Simulation summary

[HSE06] cubic CaYAuAg intermetallic (F-43m): calculated band gap Eg = 0.00 eV
[r2SCAN] CsCd2BO3BrCl (R3): calculated band gap Eg = 3.07 eV
[HSE06] stannite Cu2ZnGeS4 (I-42m), on the lattice of Cu2ZnSnS4: calculated band gap Eg = 1.38 eV [measured: unstrained Cu2ZnGeS4 (stannite, I-42m): band gap 2.25 eV (300 K, direct)]
[DSH] monoclinic Tl2HSBr (P2_1/m): calculated band gap Eg = 2.92 eV
[HSE06] cubic AlVO4 (aluminum vanadate) (F-43m), (001) biaxial strain, ε = -1%: calculated band gap Eg = 5.07 eV
[HSEsol] tetragonal Zr3Cu2 intermetallic (I4/mmm), P = 4 GPa: calculated band gap Eg = 0.00 eV
[PBEsol] tetragonal Ca2Na2AsP (P-4m2): calculated band gap Eg = 1.64 eV
[DD-r2SCANH] orthorhombic TiGeO4 (Pmc2_1): calculated band gap Eg = 5.43 eV
[LDA] cubic Nb2WMo intermetallic (Fm-3m): calculated band gap Eg = 0.00 eV
[LC-ωPBE] orthorhombic Ga2SeTe2 (Imm2), (001) biaxial strain, ε = +3%: calculated band gap Eg = 6.27 eV [measured: unstrained Ga2SeTe2 (defect zincblende, vacancies without long-range order, F-43m): band gap 1.27 eV (optical transmission and reflectance)]
[sX-LDA] Ge2Si (P-3m1): calculated band gap Eg = 0.60 eV
[GW (G0W0@r2SCAN)] monoclinic SbNO (Cc): calculated band gap Eg = 3.04 eV
[r2SCAN] Fe6ZnGe (P4/mmm), +0.8% biaxial strain in the (001) plane: calculated band gap Eg = 0.00 eV
[SCAN+rVV10] tetragonal AuH4WNS4 (I-4): calculated band gap Eg = 1.54 eV
[HSE06] pyrite-type platinum pernitride, (001) biaxial strain, ε = +0.8%: calculated band gap Eg = 2.25 eV
[HSE06] monoclinic Sn3Se2I2 (C2/m), with the lattice vectors of Sn3S2I2: calculated band gap Eg = 0.80 eV